Within PBE, tetragonal Al3HgNi12 [No. 123] is found to have a net magnetic moment μ of 0.19 μB/atom.
tetragonal Zn2AuMn [No. 123] was studied in LDA (VWN), where its net magnetic moment μ equals 0.65 μB/atom.
trigonal CrW3NbN5 [No. 156] was studied in PBEsol, where its net magnetic moment μ equals 0.06 μB/atom.
rhombohedral Cr2OSe [No. 166] was studied in PBE+U, where its net magnetic moment μ equals 2.00 μB/atom.
Within r²SCAN, trigonal ReMoSe3Te [No. 156] (under 1.5 GPa) is found to have a net magnetic moment μ of 0.16 μB/atom.
MgFeCr4O8 [Imm2] was studied in PBE, where its net magnetic moment μ equals 0.29 μB/atom.
Within PBE, tetragonal VFeSr2O6 [No. 123] is found to have a net magnetic moment μ of 0.32 μB/atom.
Within MS2, tetragonal Ga6PdCe [No. 123] is found to have a net magnetic moment μ of 0.09 μB/atom. Measurements on Ga6PdCe (P4/mmm) find a saturation moment per atom of 0.1375 μB (layered tetragonal, single crystal, in a saturating field, 2 K, SQUID magnetization).
Within LDA, cubic PdCo3Fe4 [No. 229] (in the Fe4Co3Ni lattice) is found to have a net magnetic moment μ of 2.01 μB/atom.
Within PBE0, K2MgCrF6 [I4/mmm] is found to have a net magnetic moment μ of 0.40 μB/atom.
tetrataenite (FeNi) was studied in WC, where its net magnetic moment μ equals 1.56 μB/atom. Experimentally, Fe0.5Ni0.5 (alloy, Fm-3m) has a saturation moment per atom of 1.56 μB (single crystal, 300 K, disordered, volume magnetization).
Within PBEsol, rhombohedral FeInO3 [No. 148] is found to have a net magnetic moment μ of 0.00 μB/atom.
hexagonal MnK6O4 [No. 186] (ferromagnetically ordered) was studied in HSE06, where its net magnetic moment μ equals 0.45 μB/atom.
Within r²SCAN, monoclinic CoCa2AsO6 [No. 12] is found to have a net magnetic moment μ of 0.00 μB/atom.
Within r²SCAN, tetragonal NiRbCs2F5 [No. 127] is found to have a net magnetic moment μ of 0.22 μB/atom.
Within LDA, trigonal V2SSe3 [No. 156] is found to have a net magnetic moment μ of 0.07 μB/atom.
Within r2SCAN+rVV10, cubic PdNi3 [No. 225] is found to have a net magnetic moment μ of 0.61 μB/atom. As measured, Ni0.75Pd0.25 (alloy, Fm-3m) has a saturation moment per atom of 0.59 μB.
Within PBE+U, Pb2CoGe2O7 [P-421m] is found to have a net magnetic moment μ of 0.00 μB/atom.
rhombohedral CuGaInO4 [No. 160] (-2% [0001] uniaxial strain) was studied in PBEsol, where its net magnetic moment μ equals 0.14 μB/atom.
Within PBE, cubic Cd3Ni [No. 221] (in the PdCd3 lattice) is found to have a net magnetic moment μ of 0.00 μB/atom.
TiHf2NbO8 [Cmm2] (+3% shear strain between [001] and [100]) was studied in LDA, where its net magnetic moment μ equals 0.07 μB/atom.
Within PBE+U, spinel cobalt ferrite [No. 227] is found to have a net magnetic moment μ of 1.00 μB/atom. In experiments on it, the saturation moment per atom is 0.529 μB (inverse spinel, extrapolated to 0 K).
FeCo2 [R3m] (-3% biaxial strain in the (10-10) plane) was studied in PBEsol, where its net magnetic moment μ equals 1.75 μB/atom.
cubic AlFeLa2O6 [No. 225] (under 7.5 GPa) was studied in r2SCAN+rVV10, where its net magnetic moment μ equals 0.50 μB/atom.